Simulation summary

Crystal  Space group  System  measured  Functional  Remark  Result
Ti6AlBSb  P-6  -  -  DFT-LDA  -  N(E) within ~0.2 eV of EF 0.680 states/eV per atom
rock salt cesium iodide  -  biaxially strained by -1.5% in the (001) plane  unstrained CsI (Pm-3m): highest zone-centre phonon 63.71 cm⁻¹ (measured phonon dispersion)  MACE-MPA-0 (machine-learned potential)  without LO-TO splitting  top zone-centre optical mode 72 1/cm